CdGaAsS [R3m, rhombohedral], -2% (0001) biaxial strain by LDA -> calculated energy gap 0.56 eV
MgScAlO₄ [R3m, rhombohedral] by DD-PBE0 -> calculated energy gap 7.03 eV
HfZrAu₈ [P4/m, tetragonal] by WC -> calculated energy gap 0.00 eV
BaMg₂Zn₂ [Cmmm, orthorhombic] by PBEsol -> calculated energy gap 0.00 eV
Al₂AsSb [P-4m2, tetragonal] by WC -> calculated energy gap 0.61 eV
Be2STe [I-42d], +2.4% biaxial strain in the (001) plane by HSE06 -> calculated energy gap 2.75 eV
NaAgHgGeSSe₃ [P1, triclinic], +2% biaxial (010) strain at constant perpendicular cell length by r²SCAN+D3(BJ) -> calculated energy gap 0.51 eV
Ga₅P₃As₂ [C2, monoclinic] by LDA -> calculated energy gap 1.21 eV; vs experiment: GaAs0.4P0.6 (alloy, F-43m): band gap 2.1 eV (300 K)